Calculated properties

DFT (r2SCAN) predicts that intermetallic Ti2ZnGa3 (space group R-3m) has a ρλ product along [001] of 22.79 10⁻¹⁶ Ω m².

PET-OMAD-S (machine-learned potential) predicts that ScCu4Ga (space group Cmmm) has an E_form of -0.27 eV per atom.

DFT (LDA) gives RuPt2 (space group I4/mmm) a D(E) averaged from about 0.2 eV below to about 0.2 eV above EF of 1.378 states/eV per atom and a mean Fermi speed of 4.046 10⁵ m/s.

rVV10 gives AsS2Te (space group P1) an E_form of -0.10 eV per atom.

DFT (LDA) gives intermetallic W3ZnCd2Al6 (space group Fmmm) a D(E) averaged from about 0.4 eV below to about 0.4 eV above EF of 0.181 states/eV per atom.

DFT (PBEsol) gives GeN2Zn (space group I-42d) (-0.5% equibiaxial strain in (001)) (remark: without LO-TO splitting) a maximum zone-center phonon frequency (no LO-TO splitting) of 749 cm-1. When unstrained GeN2Zn (Pna21) is measured, the highest zone-centre phonon is 785.9 cm⁻¹ (single crystal, polarized micro-Raman).

DFT (r2SCAN) predicts that TeO3 (space group R-3c) (-1.2% biaxial strain in the (0001) plane) has an a-axis length of 4.877 angstrom, a length of lattice vector c of 13.16 angstrom, a mass per unit volume of 6.456 g cm⁻³, an average nearest-neighbour interatomic distance of 1.912 angstrom, a minimum distance from Te to its nearest neighbors of 1.912 angstrom and a first-shell Te bond distance (max.) of 1.912 angstrom. Experimentally, unstrained TeO3 (R-3c) has a = 4.9, c = 13.02 Å (powder X-ray diffraction) and a density of 5.08 g/cm³ (288 to 298 K).

DFT (LDA) predicts that intermetallic CrNb (space group Pm-3m) (remark: without LO-TO splitting) has a maximum zone-center phonon frequency (no LO-TO splitting) of 286 cm-1.

DFT (r2SCAN) predicts that CuCrO2 (copper chromium oxide) (space group Cmcm) (3 GPa) has an average volume per atom of 10.6 Å3/atom. In experiments on CuCrO2 (R-3m) at ambient pressure, the volume is 10.91 Å³/atom (diffraction).

AM05 predicts that K2NaH2F (space group Cmcm) (remark: doubtful: it includes the strain energy of another functional's geometry) has an E_form of -0.96 eV per atom.

PET-OMAD-S+D3(BJ) (machine-learned potential) gives AsKS2 (space group P-3m1) a frequency of the lowest Γ-point optical mode (negative values denote imaginary frequencies) of 31.05 cm-1.

r2SCAN+D3(BJ)-ATM predicts that V2AlC MAX phase (space group P63/mmc) (-3% uniaxial strain along [11-20]) has a D(E) averaged from about 0.2 eV below to about 0.2 eV above EF of 0.509 states/eV per atom, an energy relative to the unstrained structure of 11.16 meV per atom and an axial stress under uniaxial loading (tensile positive) of -10.22 GPa.

DFT (r2SCAN) gives Ba3PbZr2O9 (barium lead zirconium oxide) (space group P-3m1) an E_form of -3.04 eV per atom.

MS-B86bl predicts that MoTe2 (molybdenum telluride) (space group P-6m2) (+3% biaxial strain in (0001), no Poisson relaxation) has a theoretical direct band gap of 0.868 eV. Experimentally, MoTe2 (P63/mmc) has a smallest direct gap of 1.06 eV (roughly, as the A exciton's energy, at an unstated temperature, by spectroscopic ellipsometry, on exfoliated multilayer flakes).

DFT (r2SCAN) predicts that MgSe3Te2Zn4 (space group R3m) (-2% equibiaxial strain in (0001)) (remark: without LO-TO splitting) has a maximum zone-center phonon frequency (no LO-TO splitting) of 324 cm-1.

vdW-DF3-opt2 gives SrAl2GaSi (strontium aluminum gallium silicide) (space group I4mm) a D(E) averaged from about 0.2 eV below to about 0.2 eV above EF of 0.449 states/eV per atom.

SCAN predicts that CdGaInO6Si (space group R3) has an electron band mass of 0.25 m_e.

SOGGA11 gives intermetallic NbMoNiAl (space group F-43m) (remark: without LO-TO splitting) a maximum zone-center phonon frequency (no LO-TO splitting) of 270 cm-1.

DFT (r2SCAN) gives La2CoNiO6 (lanthanum cobalt nickel oxide) (space group R-3) an average volume per atom of 11.3 Å3/atom.

DFT (PBEsol) gives MgTlCl3 (magnesium thallium chloride) (space group Pm-3m) (remark: without LO-TO splitting) a maximum zone-center phonon frequency (no LO-TO splitting) of 299 cm-1.

DFT (r2SCAN) predicts that intermetallic Nb4Cr (space group R-3m) has an average volume per atom of 16.7 Å3/atom.

MACE-MPA-0 (machine-learned potential) gives C3N3Ta2Ti4 (space group P3m1) an elastic stiffness c44 of 122.3 GPa, a ν_VRH of 0.248, a longitudinal wave velocity of the polycrystalline aggregate of 7.446 km s⁻¹, a shear sound speed (polycrystalline) of 4.312 km s⁻¹ and a θD from the mean sound velocity of 656.7 K.

DFT (PBEsol) gives intermetallic Y2PdAg (space group P4/mmm) an average volume per atom of 21.9 Å3/atom.

PBEsol+DMFT predicts that MoAl (space group Cm) has a maximum long-time d-shell magnetic moment in the paramagnetic phase of 0.152 Bohr magnetons, a largest instantaneous d-electron local moment of 1.764 Bohr magnetons and a quasi-particle mass in units of the bare band mass of 1.114.

PET-MAD-S 1.6 (machine-learned potential) predicts that intermetallic NbV3W2 (space group P3m1) has an E_form of -0.05 eV per atom.

DFT (LDA) predicts that MgGa2Se4 (space group P-42m) has a θD from the mean sound velocity of 241.3 K.

rev-vdW-DF2 gives In3GaAl2N6 (space group P3m1) an electron band mass of 0.09 m_e.

DFT (LDA) predicts that AsTe3 (space group P4/mmm) has an average volume per atom of 27.6 Å3/atom.

hybrid DFT (HSE06) predicts that MgZnSe2 (space group P3m1) (-3% uniaxial strain along [0001]) has a theoretical direct band gap of 2.662 eV.

DFT (r2SCAN) predicts that cubic perovskite BaMoO3 (space group Pm-3m) (+0.5% uniaxial strain along [001]) has a mass per unit volume of 7.080 g cm⁻³, an average nearest-neighbour interatomic distance of 2.185 angstrom, a minimum distance from Ba to its nearest neighbors of 2.851 angstrom, a first-shell Ba bond distance (max.) of 2.860 angstrom and an average strain perpendicular to the loading direction of -0.179 %. As measured, unstrained BaMoO3 (cubic perovskite, Pm-3m) has a density of 7.08 g/cm³ (theoretical density).

PBEsol+D3(BJ) predicts that CdHg4STe4 (space group Imm2) has a frequency of the lowest Γ-point optical mode (negative values denote imaginary frequencies) of 17.80 cm-1.

PBE0 gives CdAsO2Cl (space group P21/m) (on the lattice of CdSbO2Cl) a theoretical VBM–CBM gap of 4.12 eV.